formula	space group	case	measured	functional	remark	result
NaZnSH	R-3m	-	-	MS0	-	calculated band-gap energy 3.5 eV
Ca3Sb2S4Te2	R-3m	+1.5% biaxial strain parallel to (0001), zero out-of-plane strain	-	r2SCAN+D3(BJ)	-	average nearest-neighbor distance 2.900 Å; shortest bond length from Ca to its first coordination sphere 2.859 Å; longest Ca–neighbour distance in the first coordination sphere 2.878 Å
SnZr3SeTe7	Pm	-	-	HSE06+D3(BJ)	-	ΔHf -0.8 eV/atom
TiRuNiZn	Pmmm	in the ScRuNiZn lattice	-	GGA-PBEsol	doubtful	density of states within about 0.2 eV of the Fermi energy 0.279 states/eV per atom
Ti4SnC2Se	P-6m2	-	-	optB86b-vdW	-	volume 14 Å^3/atom
LuInSe2	R3m	under biaxial strain of -0.5% in the (0001) plane	-	HSE	-	calculated band-gap energy 1.0 eV
FrGaO2	I-42d	-	-	r2SCAN+D3(BJ)-ATM	-	static k value 13
InBi	P4/nmm	-	Debye temperature 120 K (single crystal, calorimetric, adiabatic heat-pulse calorimetry)	GGA-PBEsol	doubtful: it relaxed to a cell whose proportions differ from the given one's by over 8%	Debye temperature from elastic wave velocities 158.2 K
VS2	Pa-3	in the MnS2 lattice	-	MACE-MPA-0 (machine-learned potential)	-	lowest ω_opt(Γ) (< 0 if imaginary) -84.26 1/cm
cristobalite-type PNO	I212121	ε = +1.6% along [100], all other strain components zero	-	r2SCAN+D4	without LO-TO splitting	highest phonon wavenumber at q = 0 (without LO–TO splitting) 1285 1/cm
ordered Mg0.5Hg0.5SnP2	I-4	[001] axis strained uniaxially by +1.6%	-	HSE	-	volume 25 Å^3/atom
KRhS2	P-3m1	-	-	PET-OMat-S (machine-learned potential)	-	lowest ω_opt(Γ) (< 0 if imaginary) 97.49 1/cm; mean κ_lat (T = 300 K) 12.95 W m⁻¹ K⁻¹; 300 K lattice thermal conductivity (LTC) transverse to the c axis 17.38 W m⁻¹ K⁻¹; phonon thermal conductivity along the c-axis at 300 K 4.097 W m⁻¹ K⁻¹; average lattice thermal conductivity of the isotopically pure crystal at 300 K 13.17 W m⁻¹ K⁻¹
KLiSe	P-6m2	-	-	DFT-LDA	-	calculated band-gap energy 1.9 eV
K2NaInBr4	P2/m	-	-	GGA-PBEsol	-	lowest ω_opt(Γ) (< 0 if imaginary) 33.93 1/cm; mean clamped-ion dielectric constant 3.349; mean long-wavelength refractive index 1.830
AuAlS2	Pccm	-	-	rev-vdW-DF2	-	lowest ω_opt(Γ) (< 0 if imaginary) 44.79 1/cm; mean κ_lat (T = 300 K) 7.697 W m⁻¹ K⁻¹; average lattice thermal conductivity of the isotopically pure crystal at 300 K 7.742 W m⁻¹ K⁻¹
NaFeO6Br	P312	in the NaFeO6I lattice	-	r²SCAN	without LO-TO splitting	highest phonon wavenumber at q = 0 (without LO–TO splitting) 685 1/cm